DFT results

Q: What does rVV10 give for MgCr2O4 (magnesium chromium oxide) (Cmcm)?
A: The bulk modulus is 187 GPa.
Experiment gives it a bulk modulus of 185.4 GPa (with its pressure derivative fixed at 4, by x-ray diffraction under pressure).

Task: estimate the r2SCAN result for HfGeO4 (I41/a).
Answer: bulk modulus 238 GPa
As measured, it has a bulk modulus of 242 GPa (high-pressure angle-dispersive powder X-ray diffraction).

Task: estimate the SCAN result for 3C-SiC (F-43m).
Answer: bulk modulus 226 GPa
In the lab, SiC (F-43m) shows a bulk modulus of 220 GPa (β).

Q: What does optB88-vdW give for TbB4 (P4/mbm)?
A: The bulk modulus is 182 GPa.
When it is measured, the bulk modulus is 176.1 GPa (powder, 295 K, diamond-cell XRD to 10 GPa).

Q: What does HSE06+D3 give for matlockite-type PbBrF?
A: The bulk modulus is 50 GPa.

Task: estimate the rVV10 result for rock-salt YbSe.
Answer: bulk modulus 54 GPa
As measured, it has a bulk modulus of 61 GPa (powder, high-pressure X-ray diffraction).

Task: estimate the MS2 result for BaV2O6·H2O (P2_12_12_1).
Answer: bulk modulus 33 GPa

Task: estimate the LDA result for L12 AlZr3.
Answer: bulk modulus 113 GPa